How well do first-principles methods describe Cs2Se3 (Cmc21)?

Volume
- expt.: 37.86 Å³/atom (diffraction)
- calculated, PET-OMAD-S (machine-learned potential): 35.8 Å³/atom
- calculated, GGA-PBEsol: 35.98 Å³/atom
- calculated, r2SCAN meta-GGA: 39.12 Å³/atom
- calculated, PET-OMAD-S+D3(BJ) (machine-learned potential): 32.39 Å³/atom
- calculated, PET-OMat-S (machine-learned potential): 40.93 Å³/atom
- calculated, optB86b-vdW: 36.45 Å³/atom
- calculated, the RPA on the volume (on PBEsol's orbitals): 37.96 Å³/atom
- calculated, GGA-PBE: 40.71 Å³/atom
- calculated, MACE-MPA-0 (machine-learned potential): 41.44 Å³/atom
- calculated, PET-MAD-S 1.6 (machine-learned potential): 38.9 Å³/atom
- calculated, r2SCANh: 39.1 Å³/atom
- calculated, DFT-LDA: 33.22 Å³/atom
- calculated, r2SCAN+rVV10: 37.03 Å³/atom